GGA-PBEsol gives tetragonal Au8Al (space group I4/mmm, tetragonal) a volume of 16.8 Å³/atom.
rev-vdW-DF2 gives rhombohedral SnPS3 (space group R-3, rhombohedral) a volume of 24.0 Å³/atom. As measured, SnPS3 (P21/c) has a volume of 22.66 Å³/atom (diffraction).
r²SCAN predicts that orthorhombic WMoCrC3 (space group Amm2, orthorhombic) has a volume of 9.7 Å³/atom.
r²SCAN predicts that orthorhombic VCu3O6 (space group Cmc21, orthorhombic) has a volume of 12.5 Å³/atom.
HSE gives trigonal AcScTeO6 (space group P312, trigonal) a volume of 14.7 Å³/atom.
GGA-PBEsol predicts that AgSnBi (space group R-3m) has a volume of 28.0 Å³/atom.
HSE predicts that chalcopyrite cadmium germanium arsenide has a volume of 25.3 Å³/atom.
r²SCAN predicts that orthorhombic ordered CdSnAs1.5P0.5 (space group Fmm2, orthorhombic) has a volume of 27.6 Å³/atom.
r²SCAN gives Zn6Te5S (space group P31m) a volume of 26.9 Å³/atom.
GGA-PBEsol predicts that TiV2 (space group I4/mmm) has a volume of 14.2 Å³/atom.
r2SCAN+D3(BJ)-ATM gives inverse perovskite Sr3GeO (space group Pnma, orthorhombic) a volume of 25.5 Å³/atom. In experiments on it, the volume is 25.73 Å³/atom (diffraction).
r²SCAN predicts that GaAlSSe2 (space group Cc) has a volume of 24.2 Å³/atom.
GGA-PBEsol predicts that orthorhombic ordered Cd0.5Hg0.5Se0.5Te0.5 (space group Pmc21, orthorhombic) has a volume of 31.3 Å³/atom.
r²SCAN gives monoclinic calcium pyrovanadate (Ca2V2O7) (space group C2/m, monoclinic) a volume of 14.7 Å³/atom.
r²SCAN predicts that ZrGeO4 (space group I41/a) has a volume of 10.5 Å³/atom. When it is measured, the volume is 10.41 Å³/atom (diffraction).
MACE-MPA-0 (machine-learned potential) predicts that monoclinic La2CuSn4 (space group Pm, monoclinic) has a volume of 27.0 Å³/atom.